Simulation summary

La$_2$GeBr$_2$ in No. 166
functional: rev-vdW-DF2
remark: doubtful
hole effective mass (harmonic mean over directions): 0.840 m0

ordered Hg$_{0.8}$Zn$_{0.2}$S$_{0.4}$Te$_{0.6}$ in No. 160
functional: PET-OMat-S (machine-learned potential)
minimum optical phonon frequency ω$_{min}$ at the Γ point (imaginary modes negative): 16.31 cm⁻¹

Y2ZnSe4 in Fd-3m
functional: PBE
minimum optical phonon frequency ω$_{min}$ at the Γ point (imaginary modes negative): 48.51 cm⁻¹

cadmium gallate spinel
functional: PBEsol
calculated density: 6.512 g/cm³
average nearest-neighbor distance ⟨d$_{NN}$⟩: 2.034 Å
a-axis lattice constant: 8.637 Å
mean bond length between the Ga site and its 6 nearest neighbours: 2.016 Å
experiment: density 6.62 g/cm³ (spinel, X-ray density), a = 8.59 Å (spinel)

HfMoCSi in No. 160
functional: PBEsol
computed E$_{gap}$: 0.0 eV

B$_2$NP in No. 156, +2% biaxial strain in the (11-20) plane
functional: LDA
remark: without LO-TO splitting
highest Γ-point phonon frequency: 933 cm⁻¹

Ta$_2$NbWAl$_{12}$ in No. 47
functional: PET-MAD-S 1.6 (machine-learned potential)
E$_{form}$: -0.4 eV per atom

sodium molybdate in No. 63
functional: PET-OMat-S (machine-learned potential)
remark: without LO-TO splitting
highest Γ-point phonon frequency: 836 cm⁻¹
experiment: Na2MoO4 (cubic spinel, Fd-3m): highest zone-centre phonon 888 cm⁻¹ (powder, 300 K, Raman spectroscopy)

germanium disulfide in No. 137
functional: LDA
bulk modulus K: 41 GPa
experiment: GeS2 (amorphous): bulk modulus 13.5 GPa

MnFeCo$_3$Ni$_3$ in No. 99
functional: PBE
E$_{form}$: 0.0 eV per atom

ordered Zr$_{0.25}$Ti$_{0.75}$N in No. 12, -0.75% uniaxial strain along [001]
functional: WC
electronic density of states near the Fermi level (within about 0.2 eV): 0.405 states/eV per atom
energy relative to the unstrained structure: 0.677 meV/atom
σ (uniaxial, tension positive): -2.877 GPa

Lu$_4$ZrO$_4$Se$_4$ in No. 12
functional: PBE
mean atomic volume: 19 Å³ per atom

CdI2-type tin diselenide, +2% biaxial strain in the (0001) plane
functional: PBE+D3(BJ)
remark: without LO-TO splitting
highest Γ-point phonon frequency: 230 cm⁻¹

GeTi$_3$O$_8$ in No. 160
functional: MACE-MPA-0 (machine-learned potential)
mean atomic volume: 24 Å³ per atom

In$_2$V$_2$O$_3$S$_3$ in No. 5, spins alternating (010) planes
functional: PBE+U
largest atomic spin magnetic moment: 1.822 Bohr magnetons

InAlO$_3$ in No. 221
functional: PBE+D3(BJ)
E$_{form}$: -1.9 eV per atom